With LDA, we obtain for B1 scandium nitride (biaxial ε∥ = +4.5%, (001) plane) a volume of 11.6 Å³ per atom. As measured, unstrained ScN (Fm-3m) has a volume of 10.94 Å³/atom (diffraction).

With PBE, we obtain for ZnHgMgTe3 (P3m1) a volume of 33.6 Å³ per atom.

Calculations on Cr3Se4 (C2/m) (antiferromagnetic order between adjacent (010) planes) with LDA yield a volume of 17.1 Å³ per atom.

Calculations on SnZnCdO4 (Pmma) with MACE-MPA-0+D3(BJ) (machine-learned potential) yield a volume of 13.1 Å³ per atom.